Simulation summary

PBEsol gives a two-dimensional crystal of W$_{2}$MoS$_{5}$Se (-0.5% uniaxial strain along a shortest lattice vector) (remark: doubtful) a CBM depth below vacuum of 4.03 eV.

HSE06@PBE gives the strontium hafnium zirconium oxide Sr$_{2}$HfZrO$_{6}$ (space group Pmm2) a computed bandgap energy of 5.41 eV.

As measured, CrPS4 (C2/m) has an optical gap of 1.4 eV (optical absorption edge). HSE06 gives chromium phosphorus tetrasulfide (CrPS$_{4}$) (space group C2/m) a computed bandgap energy of 2.02 eV.

LDA predicts that a sheet of Ta2PdS6 (+3.2% biaxial strain in its plane) has a mean NN distance of 2.397 Å, a vertical distance between the top and bottom atoms of 3.520 Å, a shortest S–neighbor distance in the first coordination shell of 2.323 Å and a first-shell S bond distance (max.) of 2.597 Å.

rev-vdW-DF2 gives the lanthanum iron aluminum oxide La$_{2}$FeAlO$_{6}$ (space group Pmmm) a mean atomic volume of 11.0 A^3/atom.

MACE-MPA-0 (machine-learned potential) gives CdHgPCl (space group Pmm2) (+2.4% biaxial strain in the (010) plane, other dimensions held) (remark: without LO-TO splitting) a highest Γ-point phonon frequency of 369 cm⁻¹.

PET-OMAD-S (machine-learned potential) predicts that α-diplatinum silicide (+0.5% biaxial strain in the (001) plane) (remark: without LO-TO splitting) has a highest Γ-point phonon frequency of 327 cm⁻¹.

In experiments on SbSBr (Pnma), the density is 4.94 g/cm³ (298 K, X-ray) and a = 8.2, b = 3.95, c = 9.7 Å (diffraction, on the paper's own axes). r2SCAN+D3(BJ) gives antimony sulfide bromide (SbSBr) (space group Pnma) a D$_{calc}$ of 4.828 g/cm³, a mean NN distance of 2.633 Å, a lattice parameter a of 8.330 Å, a lattice parameter b of 3.943 Å, a lattice constant c of 9.791 Å and an average Br-site bond length (2 nearest neighbors) of 2.925 Å.